DFT results

Task: estimate the PBE+D3(BJ) result for the P<sub>S</sub> defect (next to 3 Mo) in VMoS<sub>4</sub> (P-6m2) (1 in 16).
Answer: substitution energy 1.77 eV

Task: estimate the rev-vdW-DF2 result for a 2D form of r-BN (R3m) (4 layers).
Answer: theoretical bandgap energy 4.03 eV
Experimentally, BN (R3m) has an optical gap of 6.15 eV (film, 1 layer, 4 K, deep-UV reflectance contrast).